Simulation summary

Q: What does MACE-MPA-0+D3(BJ) (machine-learned potential) give for the yttrium scandium nitride YSc<sub>2</sub>N<sub>3</sub> (P-3m1) ((0001) plane strained biaxially by -2.4%, remaining dimensions unchanged)?
A: The lowest optical phonon frequency at Γ (imaginary shown as negative) is 164.7 cm⁻¹.

Task: estimate the PBEsol result for fct CoPt (P = 1.5 GPa).
Answer: density of electronic states g(E) within roughly 0.2 eV on either side of the Fermi level 1.100 states/eV per atom, average v<sub>F</sub> 3.901 10⁵ m/s, spin polarisation near the Fermi level -61.38 %, max. atomic spin moment m<sub>s</sub> 1.810 μB, free-carrier plasma energy averaged over all directions 7.103 eV and ω<sub>p</sub> (basal plane) 7.322 eV
In the lab, CoPt (P4/mmm) shows an ordered moment of 1.7 μB (for Co, on a powder).

Task: estimate the LDA result for the lead magnesium sulfide PbMgS<sub>2</sub> (R3m).
Answer: formation enthalpy -0.88 eV/atom

Task: estimate the HSE06@PBE result for the cadmium zinc sulfide CdZnS<sub>2</sub> (P3m1) ([1-100] axis strained by -3.6%, remaining dimensions unchanged).
Answer: calculated lowest direct bandgap 2.436 eV

Q: What does r2SCAN give for a sheet of ZrSnS4?
A: The valence band maximum below the vacuum level is 6.82 eV.

Q: What does LDA give for LaInN2 (P4/mmm)?
A: The density of electronic states g(E) within roughly 0.2 eV on either side of the Fermi level is 0.360 states/eV per atom and the average v<sub>F</sub> is 3.046 10⁵ m/s.

Task: estimate the PBE+D3(BJ) result for the molybdenum rhenium sulfide MoReS<sub>4</sub> (P-6m2) (P = 4 GPa).
Answer: volume strain ε<sub>V</sub> -5.921 %

Task: estimate the PBEsol result for NbCoCu intermetallic (Imma) ((001) plane strained biaxially by -1.6%).
Answer: unit-cell parameter a 4.603 angstrom, lattice parameter b 4.765 angstrom, lattice constant c 6.870 angstrom, mass density 9.493 g/cm3, ⟨d<sub>NN</sub>⟩ 2.471 angstrom and shortest Cu nearest-neighbour distance 2.302 angstrom

Q: What does PBE give for GaAlNP (R3m) (P = 2.5 GPa)?
A: The unit-cell parameter a is 3.517 angstrom, the lattice constant c is 17.45 angstrom, the mass density is 3.778 g/cm3, the ⟨d<sub>NN</sub>⟩ is 2.037 angstrom, the shortest Ga nearest-neighbour distance is 2.113 angstrom and the longest Ga–neighbour distance in the first coordination sphere is 2.337 angstrom.

Q: What does SevenNet-l3i5+D3(BJ) (machine-learned potential) give for the hafnium titanium iodide HfTiI<sub>8</sub> (P2) (remark: without LO-TO splitting)?
A: The highest Γ-point phonon frequency is 249 cm⁻¹.

Q: What does PBEsol give for tetragonal WSi<sub>2</sub> (I4/mmm)?
A: The unit-cell parameter a is 3.204 angstrom, the lattice constant c is 7.820 angstrom, the mass density is 9.930 g/cm3 and the ⟨d<sub>NN</sub>⟩ is 2.596 angstrom.
Experiment gives it a = 3.213 Å (tetragonal) and a density of 9870 kg/m³ (C11b).

Q: What does PW91 give for CsCl-type TlI (Pm-3m)?
A: The calculated bandgap is 1.76 eV.
When TlI (Cmcm) is measured, the band gap is 2.79 eV.

Q: What does PBE+U give for the bismuth chromium iron oxide Bi<sub>2</sub>Cr<sub>2</sub>Fe<sub>2</sub>O<sub>9</sub> (P2<sub>1</sub>/c)?
A: The max. atomic spin moment m<sub>s</sub> is 4.200 μB.

Q: What does LDA give for Mg<sub>3</sub>SiGe<sub>2</sub>N<sub>6</sub> (P31c) (remark: doubtful: it includes the strain energy of another functional's geometry)?
A: The formation enthalpy is -0.84 eV/atom.

Q: What does LDA give for Ge<sub>3</sub>Si (P-4m2)?
A: The G<sub>H</sub> is 54.86 GPa, the aggregate Young's modulus Y (VRH) is 133.9 GPa, the C11 is 160.9 GPa, the C12 is 26.05 GPa and the C13 is 52.68 GPa.

Q: What does EAM (force field) give for Fe<sub>2</sub>NiCu intermetallic (Cm) (remark: without LO-TO splitting)?
A: The highest Γ-point phonon frequency is 283 cm⁻¹.